Substitutional nitrogen on the oxygen site (NO) (next to 1 W) in tetragonal tungsten trioxide [No. 130] (dopant: N, 8.33%) was studied in DFT-PBEsol, where its total magnetic moment per cell equals 1 Bohr magnetons and its max. atomic spin moment ms equals 0.379 Bohr magnetons.

Within PET-MAD-S 1.6 (machine-learned potential), Sb substituting for Ge in rutile GeO2 [P42/mnm] (1 in 8) is found to have a substitutional energy of 2.02 eV.

Within DFT (LDA), ordered Cd0.5Zn0.5Se [No. 156] is found to have a calculated energy gap of 0.53 eV. Experimentally, Cd0.5Zn0.5Se (alloy, F-43m) has a band gap of 2.1 eV (experimental value quoted from Adachi's 2009 compilation).

Within PBEsol+D3(BJ), Se3S [No. 229] (remark: doubtful: the cell and its end members may not have kept one structure) is found to have a mixing energy relative to Se and S in the Pm-3m structure of 7.838 meV atom⁻¹.